DFT results

Compound, Space group, System, Functional, Remark, Result, experiment
Sr3SbN, P63/mmc, -, HSE06 hybrid DFT, -, calculated least direct gap 1.45 eV; calculated band gap with spin-orbit coupling 1.39 eV, "Sr3SbN (Pm-3m): band gap = 1.15 eV (powder, diffuse reflectance)"
Mn2 O24 P6 Ti3 Zn1(101̄4) surface, #146, -, r2SCAN meta-GGA, may be polar, surface energy 0.68 J/m², -
Ge2 Ti3, #127, -, r2SCAN meta-GGA, the magnetic order is undecided, net magnetic moment 0.00 μB per atom, -
CaSc4O6, Cmcm, (013) surface, r2SCAN meta-GGA, -, work function 3.44 eV, -
Al1 Fe7, #139, -, r2SCAN meta-GGA, -, largest atomic moment 2.70 μB; magnetisation 2.16 T; size of the spin polarisation at Fermi level 27 %; lead of parallel spins over the best other order 89 meV per magnetic atom, -
Y3NTe3, P21/c, -, diffusion Monte Carlo on cohesion (with LDA's fixed nodes), -, cohesive energy by diffusion Monte Carlo 5.42 eV per atom, -
NaMn2O4, Pnma, -, r²SCAN+U, -, shear modulus 74 GPa; Young's modulus 184 GPa, -
Fe1 Mn2 O6 Sb1, #146, -, r²SCAN+U, -, largest atomic moment 4.17 μB; magnetisation 0.51 T; lead of parallel spins over the best other order -99 meV per magnetic atom, "Fe1 Mn2 O6 Sb1 (ilmenite-type, Fe/Sb disordered, R-3): saturation moment per atom = 0.435 μB (ceramic, 10 K, SQUID magnetometry)"
C₇H₂N₂S₂F₃, #2, "gap: HSE06, wavelength: 589, thickness: 500", "an independent-particle absorption spectrum (r²SCAN, shifted to HSE06's gap)", -, calculated height of the onset of absorption above the band gap 0.02 eV; refractive index at 589 nm 2.06; birefringence at 589 nm 0.479, -
chalcopyrite ZnSiP2, I-42d, -, AFQMC on cohesion (with the RPA's size correction), -, cohesive energy by AFQMC 3.68 eV per atom; share of the cohesive energy that comes from correlation 48 %, -
Ba2 Cl7 Sc1, #4, -, r²SCAN+rVV10, -, net magnetic moment 0.00 μB per atom, -
Cd3 S2 Te1, #43, -, HSE06 hybrid DFT, -, calculated band gap 1.63 eV, -
Fe3 Ni1 P2(101̄0) surface, #189, -, r2SCAN meta-GGA, -, work function 4.51 eV, -
Ca1 O4 Sr3, #221, -, r2SCAN meta-GGA, -, volume 16.4 Å³ per atom, -
beryllium carbide, #225, -, AFQMC on cohesion (with the RPA's size correction), -, cohesive energy by AFQMC 5.18 eV per atom; share of the cohesive energy that comes from correlation 26 %, "cohesive energy = 5.12 eV per atom (cubic, atomization energy from thermochemical data at 298 K)"
Fe7 Mn1(001) surface, #139, -, r2SCAN meta-GGA, -, surface energy 1.94 J/m², -
Al1 Si1 Ti1, #63, -, r2SCAN meta-GGA, -, net magnetic moment 0.00 μB per atom, -
anhydrite III (calcium sulphate), #180, -, r2SCAN meta-GGA, -, net magnetic moment 0.00 μB per atom, -
Pd1 Si1 Ti1(112) surface, #62, -, r2SCAN meta-GGA, -, surface energy 2.03 J/m², -
Fe4 Ni1, #69, -, r2SCAN meta-GGA, -, volume 11.5 Å³ per atom, -
Co1 K2 O2, #14, -, r2SCAN meta-GGA, -, density 3.00 g/cm³; energy above competing phases 15 meV/atom; cohesive energy 3.77 eV/atom, -
6H-perovskite Ba₃GdRu₂O₉, -, -, "PBEsol+DMFT at 600 K, paramagnetic", -, largest instantaneous local moment along one axis by DMFT 2.24 μB; paramagnet's largest lasting local moment along one axis by DMFT 1.80 μB; gap of the paramagnet by DMFT 0.0 eV, -
Al1 Mg1, #123, -, r2SCAN meta-GGA, -, formation energy 0.01 eV per atom, -
Au1 In5 Sr2(001) surface, #63, -, r2SCAN meta-GGA, -, work function 3.31 eV, -
CaPt2Si2, P4/nmm, -, r2SCAN meta-GGA, -, net magnetic moment 0.00 μB per atom, -
B1 P1 Si62, #215, spin polarisation off, r2SCAN meta-GGA, -, formation energy 0.00 eV per atom, -
BaThN2, P63/mmc, -, derived from the RPA on the volume (on r²SCAN's orbitals), -, mass of Th per volume by the RPA 4.93 g/cm³, -
ThTe, Pm-3m, -, r²SCAN+rVV10, -, density 10.50 g/cm³; energy above competing phases -93 meV/atom; cohesive energy 5.71 eV/atom; states at Fermi level 0.42 per eV per atom, "density = 10.61 g/cm³ (CsCl type, X-ray density)"
pyrochlore scandium pyrogermanate, -, -, r2SCAN meta-GGA, -, density 5.19 g/cm³; energy above competing phases -10 meV/atom; cohesive energy 5.99 eV/atom, -
Ga1 Ge1 O3, #162, -, r2SCAN meta-GGA, -, tensile strain at the peak stress 16 %; ideal tensile strength along c 15.23 GPa, -
potassium hexaiodotellurate(102̄) surface, #14, -, r²SCAN+rVV10, -, ionization potential 6.20 eV, -
Br4 Cs1 Nb1 S1, #5, -, r²SCAN+rVV10, -, volume 32.2 Å³ per atom, -